{"compound": "Nb1 Se4 W1", "space_group": "P6̄m2", "system": "antimony substitutional on niobium, 1 in 4", "method": "rVV10", "a [Å]": 3.479, "length of lattice vector c [Å]": 13.07, "average nearest-neighbor distance at the 6-coordinate dopant site [Å]": 2.789, "relative change in volume per atom [%]": 3.189}
{"compound": "corundum-type Rh₂O₃", "system": "neutral missing rhodium atom, 40-atom cell", "method": "HSEsol", "remark": "doubtful", "theoretical largest energy gap near the Fermi level [eV]": 1.073, "experimental value": "undoped Rh2O3 (I, R-3c): band gap = 1.4 eV"}
{"compound": "K1 Na2 S4 Sb1", "space_group": "I4̄2m", "system": "(0 0 1) facet, 11.7 Å film", "method": "HSE06@PBE", "ionization potential (IP) [eV]": 6.86}
{"compound": "Ge2 Sb1 Sc1 Se5", "space_group": "P3m1", "method": "rSCAN", "hole effective mass mh* harmonically averaged over directions [m₀]": 0.459}
{"compound": "MgGeO3", "space_group": "C2/m", "method": "GGA-PBEsol", "a [Å]": 12.68, "lattice parameter b [Å]": 3.046, "length of lattice vector c [Å]": 5.820, "D_calc [g cm⁻³]": 4.375, "mean nearest-neighbour (NN) spacing [Å]": 1.817, "conventional-cell β [degrees]": 101.8, "experimental value": "MgGeO3 (ilmenite, R-3): density = 4.97 g/cm³"}
{"compound": "Ga1 In5 Se3 Te3", "space_group": "Cm", "system": "sheet, 1 layer", "method": "PBE+D3(BJ)", "ionization potential (IP) [eV]": 5.60}
{"compound": "S2 Ta1", "space_group": "R3̄m", "system": "sheet, 1 layer", "method": "optB88-vdW", "WF [eV]": 5.20, "experimental value": "S2 Ta1 (P63/mmc): work function = 5.6 eV"}
{"compound": "In1 La2 O6 Sc1", "space_group": "P2₁/c", "method": "GGA-PBE", "remark": "doubtful: it includes the strain energy of another functional's geometry", "ΔHf [eV/atom]": -3.00}
{"compound": "ordered Ba₀.₂₅Ca₀.₇₅FCl", "space_group": "I4mm", "method": "WC", "cell volume per atom [Å³/atom]": 18.5}
{"compound": "N1 Zr2", "space_group": "P4₂/mnm", "system": "(0 0 1) facet, 6.6 Å film", "method": "GGA-PBEsol", "mean nearest-neighbour (NN) spacing [Å]": 2.133, "slab thickness d between the centres of the outermost atoms [Å]": 4.693, "closest atom–atom distance [Å]": 2.039}
{"compound": "Bi1 Ga2 Sb1", "space_group": "I4̄2d", "method": "GGA-PBE", "a [Å]": 6.324, "length of lattice vector c [Å]": 12.64, "D_calc [g cm⁻³]": 6.179, "mean nearest-neighbour (NN) spacing [Å]": 2.720, "closest atom–atom distance [Å]": 2.701}
{"compound": "In1 S1", "space_group": "P6₃/mmc", "system": "sheet, 2 layers", "method": "PBE+D3", "theoretical band gap [eV]": 1.47, "experimental value": "bulk In1 S1 (β, orthorhombic, Pnnm): band gap = 2.07 eV (indirect)"}
{"compound": "Mo2 W1", "space_group": "Fmmm", "system": "(0 0 1) facet, 6.7 Å film", "method": "rev-vdW-DF2", "DOS near EF (about ±0.2 eV) [states/eV per atom]": 0.986}
{"compound": "15R-SiC", "system": "nitrogen substitutional on carbon (site 2 of 5), 1 in 20", "method": "DFT-LDA", "theoretical largest energy gap near the Fermi level [eV]": 1.599, "theoretical E_gap (HOMO-LUMO) [eV]": 0.000, "experimental value": "undoped SiC (15R, R3m): band gap = 3.0 eV (indirect)"}
{"compound": "Pt3Zn3Sn2", "space_group": "Pmm2", "method": "r2SCAN meta-GGA", "a [Å]": 4.808, "lattice parameter b [Å]": 5.979, "length of lattice vector c [Å]": 4.644}
{"compound": "B2 SiCo", "system": "(1 1 0) facet, 13.8 Å film", "method": "GGA-PBE", "WF [eV]": 4.81, "experimental value": "SiCo (P213): work function = 4.87 eV (polycrystal)"}
{"compound": "C1 N2 Nb2 V1", "space_group": "P6̄m2", "method": "DFT-LDA", "DOS near EF (about ±0.4 eV) [states/eV per atom]": 0.432}
{"compound": "Ni1 Pt1 Si1", "space_group": "F4̄3m", "system": "(1 1 0) facet, 7.8 Å film", "method": "GGA-PBE", "mean nearest-neighbour (NN) spacing [Å]": 2.369, "slab thickness d between the centres of the outermost atoms [Å]": 5.980, "closest atom–atom distance [Å]": 2.344}
{"compound": "ordered TiNCl₀.₇₅Br₀.₂₅", "space_group": "Fmm2", "method": "DFT-LDA", "remark": "doubtful", "hole effective mass mh* harmonically averaged over directions [m₀]": 0.268}
{"compound": "ordered Si₀.₆₂₅Ge₀.₃₇₅", "space_group": "P4̄3m", "method": "MACE-MPA-0 (machine-learned potential)", "polycrystalline shear wave velocity [km/s]": 3.566, "Debye temperature from elastic constants [K]": 425.2}
{"compound": "Hf2 N3 Nb1", "space_group": "Immm", "system": "(0 0 1) facet, 9.5 Å film", "method": "GGA-PBEsol", "WF [eV]": 3.60}
{"compound": "Ge1 Mo1 Si1", "space_group": "I4mm", "system": "aluminum substitutional on silicon, 1 in 9", "method": "r2SCAN meta-GGA", "energy of substitution [eV]": -0.06}
{"compound": "CsCl-type LiAg", "space_group": "Pm-3m", "system": "(110) surface, 11.2 Å film", "method": "rSCAN", "WF [eV]": 3.67}
{"compound": "S4 Ti1 W1", "space_group": "Imma", "method": "PET-OMAD-S (machine-learned potential)", "Debye temperature from elastic constants [K]": 329.1}